Computed values

vdW-DF gives a 2D form of BiInSnTe4 (remark: doubtful) an EA of 4.5 eV.
non-SCC DFTB (tight binding) predicts that beta-tridymite SiO2 (P63/mmc) (+1.6% uniaxial strain along [0001]) has a lowest zone-centre optic mode frequency (negative when imaginary) of -105.4 cm-1.
PET-OMat-S (machine-learned potential) gives K2NiF4-type barium orthostannate (+3% isotropic strain within the (001) plane) (remark: without LO-TO splitting) a maximum zone-center phonon frequency (no LO-TO splitting) of 516 cm-1.
PBE gives AsIInTl (Fmmm, No. 69) a mean atomic volume of 33 Å³/atom.
r2SCAN+D3(BJ) predicts that ordered MoS0.25Se1.75 (P3m1, No. 156) (-2% isotropic strain within the (0001) plane) has a mean atomic volume of 19 Å³/atom.
PBE gives L10 NiFe (P4/mmm) a mean atomic volume of 11 Å³/atom. As measured, it has a volume of 11.49 Å³/atom (diffraction).
r2SCAN gives AlCoNiPt (Pmmm, No. 47) a total magnetic moment per atom of 0.5 μB/atom.
PBEsol gives Ba2HfO6Zr (P4/mmm, No. 123) (P = 6 GPa) a volumetric strain of -3.251 %.